Simulation summary

Formula	Space group	Functional	Result	expt.
orthorhombic InAl2PAs2	Imm2, no. 44	GGA-PBE	ΔE_f -0.43 eV per atom	-
rock-salt GeSe	-	rev-vdW-DF2	average volume per atom 22.4 Å³/atom	GeSe (Pnma): volume 22.91 Å³/atom (diffraction)